Simulation summary

Co₂Al₅ intermetallic (C2/m) was studied in DFT (LDA), where its average volume per atom equals 12.5 Å³/atom. Experiment gives Co2Al5 (P63/mmc) a volume of 13.67 Å³/atom (diffraction).

Y₃Pt₂Zn intermetallic (P4/mmm) (on the lattice of Y3Co2Zn) was studied in DFT-HSE06, where its mean density of states in a window of roughly ±0.2 eV centred on E_F equals 0.540 states/eV per atom.